Computed values

Calculations on FeRhAl2 in No. 139 with r²SCAN yield a site magnetic moment (max.) of 2.16 μ_B, a μ_0M of 0.00 T and a modulus of the electron spin polarization P(E_F) of 0.00 %.

Calculations on Nd2Ni8B2H in No. 35 with r²SCAN (remark: 4f moments left out) yield a net magnetization of 0.00 μ_B/atom.

Calculations on AlZrTe2 (0001) in No. 164 with r²SCAN yield a work function Φ of 4.32 eV.

With r²SCAN, we obtain for In2Sn2O7 in No. 227 a formation energy from the elements of -1.76 eV per atom.

Calculations on KCu5Si3 (010) in No. 63 with r²SCAN yield a work function Φ of 3.23 eV.

Calculations on MgB7 in No. 74 with r2SCAN+rVV10 yield a theoretical band gap E_g of 1.66 eV. Experiment gives it a band gap of 1.9 eV (single crystal, UV-vis spectroscopy).

With r²SCAN, we obtain for Ni4Si in No. 87 an rms Fermi velocity of 3.06 10⁵ m/s, an a-axis plasma frequency of 4.65 eV, a plasma frequency ω_p along b of 4.65 eV and a c-axis plasma frequency of 4.14 eV.

With the study of a defect (r2SCAN, against HSE06's band edges), we obtain for interstitial H in ZnScGaO4 in No. 10 an energy of formation of the defect with the Fermi energy at the gap centre, in the growth limit that favours it of 0.69 eV.

With r2SCAN+rVV10, we obtain for the (061) surface of Be5Sb2Te4 in C2221 a surface energy γ of 0.62 J m-2.

Calculations on AcHfN2 in R-3m with r²SCAN yield a specific surface energy of the easiest face in its most favourable termination of 0.91 J m-2 and a Φ (lowest-energy face, lowest-energy termination) of 1.82 eV.

Calculations on RbHgBr3 in No. 123 with r²SCAN yield a r2SCAN-calculated ε_inf of 4.23.

With r²SCAN, we obtain for the (001) surface of Hf(CN2)2 in Pbcn a surface energy γ of 0.53 J m-2.

With r²SCAN, we obtain for ordered PdSb1.75P0.25 in No. 146 a shear modulus μ of 38 GPa and a modulus of elasticity in tension of 102 GPa.

With r²SCAN, we obtain for TiTa3Si2 (311) in No. 65 a work function Φ of 4.37 eV.

Calculations on CaMgNiH4 in No. 198 with r²SCAN yield a K_0 of 51 GPa.

With r2SCAN+U ΔSCF, scaled to measurement, we obtain for Sr2ScO3F in No. 129 an est. first 4f-to-5d transition energy of Ce(III) in absorption of 3.56 eV.